When InPS4 (space group I-4) is calculated with PBEsol, the bulk elastic modulus is 21 GPa.
We ran PBEsol on rock-salt HfC (space group Fm-3m) and found that its bulk elastic modulus is 256 GPa. In the lab, it shows a bulk modulus of 243 GPa (rock salt, single crystal, from measured single-crystal elastic constants).
We ran PBEsol on marcasite iron ditelluride (space group Pnnm) and found that its bulk elastic modulus is 111 GPa.
When ordered Li2Te0.25S0.75 (space group Pm-3m) is calculated with PBEsol, the bulk elastic modulus is 37 GPa.
We ran PBEsol on defect chalcopyrite zinc aluminum selenide and found that its bulk elastic modulus is 43 GPa. In experiments on it, the bulk modulus is 43.7 GPa (defect chalcopyrite, second-order Birch-Murnaghan fit, high-pressure X-ray diffraction).
We ran PBEsol on orthorhombic dicalcium silicide and found that its bulk elastic modulus is 38 GPa.
We ran PBEsol on CsAu (space group Pm-3m) and found that its bulk elastic modulus is 15 GPa.
When face-centered cubic metallic rhodium is calculated with PBEsol, the bulk elastic modulus is 297 GPa. In the lab, it shows a bulk modulus of 270.4 GPa (298 K, isothermal).
We ran PBEsol on InBN2 (space group P-4m2) (-0.5% biaxial strain in the (110) plane) and found that its bulk elastic modulus is 225 GPa.
We ran PBEsol on Cd2HgS3 (space group P3m1) and found that its bulk elastic modulus is 61 GPa.
We ran PBE on titanium orthosilicate (space group I-4m2) (remark: doubtful: the cell's symmetry or starting geometry may have kept it from a lower structure) and found that its bulk elastic modulus is 110 GPa.
We ran PBEsol on ordered Hg0.5Zn0.5S (space group R3m) and found that its bulk elastic modulus is 67 GPa.
We ran PBEsol on TaWMo2 (space group Fm-3m) and found that its bulk elastic modulus is 276 GPa.
When H2CdO2 (space group P-3m1) (+2% biaxial strain in the (0001) plane) is calculated with PBE+D3(BJ), the bulk elastic modulus is 44 GPa. Experiment gives unstrained H2CdO2 (P-3m1) a bulk modulus of 37.6 GPa (powder, 300 K, X-ray diffraction in a diamond anvil cell).
We ran PBEsol on ordered CdTe0.5Se0.5 (space group Cm) and found that its bulk elastic modulus is 46 GPa.
We ran PET-OMAD-S (machine-learned potential) on NbMo2 (space group I4/mmm) and found that its bulk elastic modulus is 224 GPa.